With DD-RSH-CAM, we obtain for NaLiAg2HfS4 (P-42m) a calculated bandgap of 3.7 eV.
With LDA (VWN), we obtain for cubic MgAuCuGa (F-43m) a calculated bandgap of 0.0 eV.
Calculations on tetragonal Hf2Pd3Ag (P4mm) ([001] axis strained uniaxially by +1%) with MS2 yield a calculated bandgap of 0.0 eV.
Calculations on orthorhombic Ta2O5 (Pmmn) (+1.5% equibiaxial strain in (001)) with DSH yield a calculated bandgap of 4.5 eV. As measured, unstrained Ta2O5 (phase not stated) has a band gap of 4.2 eV (300 K).
With evGW0@r²SCAN, we obtain for orthorhombic Cs2H2FCl3 (Fmm2) a calculated bandgap of 8.2 eV.
Calculations on rhombohedral Sc2SrSnO6 (R3) (same cell size and shape as Sc2CaSnO6) with hybrid DFT (HSE06) yield a calculated bandgap of 5.1 eV.
With DD-r²SCANH, we obtain for tetragonal RbMgAgTe2 (I-4m2) ([001] axis strained uniaxially by +0.5%) a calculated bandgap of 3.0 eV.
Calculations on rhombohedral As4Te3 (R-3m) (at 1.5 GPa) with rVV10 yield a calculated bandgap of 0.0 eV.
With HISS, we obtain for tetragonal AgCd2InO4 (I-42m) (same cell size and shape as AgZn2InO4) a calculated bandgap of 1.4 eV.
With hybrid DFT (HSE06), we obtain for orthorhombic TaC (Cmcm) (same cell size and shape as TaB) a calculated bandgap of 0.0 eV.
With hybrid DFT (HSE06), we obtain for rhombohedral ScBiS3 (R3c) ([1-100] axis strained uniaxially by +1.6%) a calculated bandgap of 2.5 eV.
Calculations on triclinic Rb2ScInI4Br2 (P-1) with hybrid DFT (HSE06) yield a calculated bandgap of 2.9 eV.
With hybrid DFT (HSE06), we obtain for Ruddlesden–Popper K2SrTa2O7 (at 3 GPa) a calculated bandgap of 3.6 eV. When K2SrTa2O7 (I4/mmm) at ambient pressure is measured, the band gap is 3.8 eV (powder, diffuse reflectance).
Calculations on orthorhombic LuTi2AlGa3 (Fmm2) with DFT (r2SCAN) yield a calculated bandgap of 0.0 eV.
With DFT (r2SCAN), we obtain for orthorhombic CuBiS2 (Pnma) (at 1.5 GPa) a calculated bandgap of 0.7 eV. Measurements on CuBiS2 (Pnma) at ambient pressure find a band gap of 1.65 eV (approximate value).
With hybrid DFT (HSE06), we obtain for monoclinic Te3SeO8 (C2) (at 8 GPa) a calculated bandgap of 4.3 eV.
With HSE03+SOC, we obtain for orthorhombic La2AlSi2 (Immm) a calculated bandgap of 0.0 eV.
With DFT (PBEsol), we obtain for trigonal Ga2AlN2P (P3m1) (+2% equibiaxial strain in (11-20)) a calculated bandgap of 0.0 eV.
Calculations on monoclinic Cu2HgSnSe3Te (Cm) with vdW-DF3-opt1 yield a calculated bandgap of 0.0 eV.
With rSCAN, we obtain for In4Al2As3Bi3 (P3m1) a calculated bandgap of 0.0 eV.
Calculations on monoclinic MgCd2SeSTe (Cm) (+1% equibiaxial strain in (001)) with WC yield a calculated bandgap of 0.9 eV.
With WC, we obtain for tetragonal Hf2Ge (I4/mcm) ([100] axis strained by +4.5%, remaining dimensions unchanged) a calculated bandgap of 0.0 eV. Experiment gives unstrained Hf2Ge (I4/mcm) a band gap of 0 eV (metallic, no gap).
With r²SCAN+D3(BJ), we obtain for monoclinic TiPt2S3Se3 (Cm) (-0.75% equibiaxial strain in (001)) a calculated bandgap of 0.6 eV.
With DFT (PBEsol), we obtain for Ti3RhMn2 (P4/mmm) a calculated bandgap of 0.0 eV.
With DFT (r2SCAN), we obtain for rhombohedral Mg2Cd3Se5 (R-3m) (+1.8% shear deformation between [1-100] and [11-20]) a calculated bandgap of 0.8 eV.
With hybrid DFT (HSE06), we obtain for alpha-SnSe (Pnma) ([100] axis strained uniaxially by +0.8%) a calculated bandgap of 1.0 eV. Measurements on unstrained SnSe (orthorhombic GeS type, Pnma) find a band gap of 0.9 eV.
With MS2, we obtain for rhombohedral In2Ga2AlP5 (R3m) a calculated bandgap of 1.3 eV.
With optB88-vdW, we obtain for tetragonal Ti3FeRh2 (P4/mmm) a calculated bandgap of 0.0 eV.
With hybrid DFT (HSE06), we obtain for tetragonal MgBr2 (I-42d) (same cell size and shape as MgCl2) a calculated bandgap of 5.4 eV. In experiments on unstrained MgBr2 (P-3m1), the band gap is 8.2 eV.
With hybrid DFT (HSE06), we obtain for rhombohedral CsAg2CeCl6 (R3) (same cell size and shape as CsNa2CeCl6) a calculated bandgap of 3.9 eV.
With r²SCAN50, we obtain for orthorhombic Ba2ScAsS3O3 (Fmm2) a calculated bandgap of 4.7 eV.
Calculations on cubic Co3Si (Pm-3m) (biaxially strained by +1.5% in the (111) plane, cell otherwise fixed) with LDA (VWN) yield a calculated bandgap of 0.0 eV. Experimentally, unstrained Co3Si (phase not stated) has a band gap of 0 eV (metallic, no gap).